crystal & space group & functional & remark & B/G & v$_{l}$ [km/s] & v$_{t}$ [km/s] & mean acoustic wave velocity [km/s] & Debye temperature θ$_{D}$ [K] & amorphous limit of the lattice thermal conductivity [W/(m·K)] & lab value \\
\hline
CaSrBa$_{2}$S$_{4}$ & P2/m & r2SCAN+rVV10 & - & 1.65 & 4.92 & 2.85 & 3.16 & 307 & 0.63 & - \\
Al$_{2}$Cu$_{8}$Si & C2/m & DFT-r2SCAN & metallic, and in good metals electrons carry most of the heat & 3.02 & 5.46 & 2.62 & 2.94 & 383 & 1.1 & - \\
PtRh$_{6}$Fe & P4/mmm & DFT-r2SCAN & metallic, and in good metals electrons carry most of the heat & 1.98 & 5.80 & 3.18 & 3.55 & 441 & 1.2 & - \\
YMg3Ni8 & R3m & DFT-r2SCAN & metallic, and in good metals electrons carry most of the heat & 2.16 & 5.79 & 3.10 & 3.46 & 433 & 1.2 & - \\
Bi$_{2}$SrSe$_{4}$ & R-3m & r2SCAN+rVV10 & - & 1.67 & 3.13 & 1.81 & 2.01 & 194 & 0.39 & - \\
SnHgCu$_{2}$S$_{4}$ & Pmn2$_{1}$ & DFT-r2SCAN & - & 2.81 & 4.30 & 2.11 & 2.37 & 255 & 0.62 & - \\
Rh$_{2}$SrP$_{2}$ & P3$_{2}$21 & DFT-r2SCAN & - & 2.25 & 5.55 & 2.93 & 3.28 & 370 & 0.91 & - \\
Zn$_{11}$IrLa & C2/m & DFT-r2SCAN & metallic, and in good metals electrons carry most of the heat & 2.06 & 4.38 & 2.38 & 2.66 & 315 & 0.81 & - \\
YRuAl11 & C2/m & DFT-r2SCAN & metallic, and in good metals electrons carry most of the heat & 1.99 & 6.77 & 3.71 & 4.14 & 484 & 1.2 & - \\
In$_{3}$Co$_{2}$La$_{9}$ & P-3m1 & DFT-r2SCAN & metallic, and in good metals electrons carry most of the heat & 1.78 & 3.20 & 1.81 & 2.02 & 191 & 0.38 & - \\
Sn$_{4}$As$_{3}$Se & C2/m & r2SCAN+rVV10 & metallic, and in good metals electrons carry most of the heat & 2.40 & 4.02 & 2.08 & 2.33 & 240 & 0.54 & - \\
Co$_{3}$Cs$_{4}$F$_{10}$ & P-1 & r2SCAN+U & - & 2.38 & 3.51 & 1.82 & 2.04 & 230 & 0.57 & - \\
Ti6FePd & C2/m & DFT-r2SCAN & metallic, and in good metals electrons carry most of the heat & 2.45 & 5.85 & 3.01 & 3.37 & 402 & 1.1 & - \\
NiCaSb & Pnma & DFT-r2SCAN & metallic, and in good metals electrons carry most of the heat & 1.70 & 4.80 & 2.76 & 3.06 & 332 & 0.76 & - \\
tetragonal FeS & - & r2SCAN+rVV10 & - & 1.49 & 3.96 & 2.36 & 2.61 & 294 & 0.69 & Debye temperature 257 K (tetragonal anti-PbO type, single crystal, calorimetric, relaxation calorimetry) \\
Bi$_{2}$Sr$_{6}$AsP & P2$_{1}$/c & r2SCAN+rVV10 & - & 1.96 & 3.49 & 1.92 & 2.14 & 191 & 0.36 & - \\
La3FeGaS7 & P63 & DFT-r2SCAN & - & 2.28 & 4.50 & 2.36 & 2.64 & 277 & 0.64 & - \\
Pt$_{6}$La$_{2}$Si & P-3m1 & DFT-r2SCAN & metallic, and in good metals electrons carry most of the heat & 3.22 & 3.92 & 1.84 & 2.07 & 232 & 0.60 & - \\
Co$_{2}$ThGe$_{2}$ & I4/mmm & DFT-r2SCAN & metallic, and in good metals electrons carry most of the heat & 1.90 & 4.97 & 2.76 & 3.07 & 358 & 0.89 & - \\
CaSn2F6 & P-1 & r2SCAN+rVV10 & - & 1.69 & 3.34 & 1.92 & 2.13 & 252 & 0.63 & - \\
Pt$_{2}$CoO$_{6}$ & P-31m & r2SCAN+U & metallic, and in good metals electrons carry most of the heat & 2.28 & 5.24 & 2.75 & 3.08 & 416 & 1.2 & - \\
NiCo3As3S5 & R3 & DFT-r2SCAN & metallic, and in good metals electrons carry most of the heat & 1.50 & 6.30 & 3.74 & 4.15 & 506 & 1.3 & - \\
HfZr6Nb & Amm2 & DFT-r2SCAN & metallic, and in good metals electrons carry most of the heat & 3.54 & 4.32 & 1.96 & 2.21 & 233 & 0.57 & - \\
alpha-UNa$_{2}$O$_{4}$ & - & DFT-r2SCAN & - & 1.77 & 4.38 & 2.49 & 2.76 & 343 & 0.90 & - \\
InCuTeS & Cc & r2SCAN+rVV10 & - & 2.59 & 4.12 & 2.08 & 2.33 & 237 & 0.54 & - \\
W$_{6}$Ti$_{7}$O$_{30}$ & P1 & r2SCAN+U & metallic, and in good metals electrons carry most of the heat & 1.46 & 5.43 & 3.25 & 3.59 & 464 & 1.2 & - \\
La2InGa2 & Cmmm & DFT-r2SCAN & metallic, and in good metals electrons carry most of the heat & 1.49 & 3.95 & 2.35 & 2.60 & 260 & 0.54 & - \\
AuBa$_{2}$P$_{3}$ & P2$_{1}$/c & r2SCAN+rVV10 & - & 1.85 & 4.00 & 2.24 & 2.49 & 252 & 0.54 & - \\
InSc$_{3}$CN & P-3m1 & DFT-r2SCAN & metallic, and in good metals electrons carry most of the heat & 1.66 & 6.24 & 3.61 & 4.00 & 473 & 1.2 & - \\
La$_{4}$Sb$_{3}$O$_{4}$ & Amm2 & DFT-r2SCAN & metallic, and in good metals electrons carry most of the heat & 2.08 & 4.32 & 2.34 & 2.61 & 271 & 0.61 & - \\
C$_{10}$H$_{14}$Cl$_{2}$CoN$_{2}$O$_{2}$ & P-1 & r2SCAN+rVV10 & - & 2.12 & 4.28 & 2.30 & 2.57 & 360 & 1.1 & - \\
Al$_{5}$PtPdBa & Imm2 & DFT-r2SCAN & metallic, and in good metals electrons carry most of the heat & 1.47 & 4.87 & 2.91 & 3.22 & 353 & 0.81 & - \\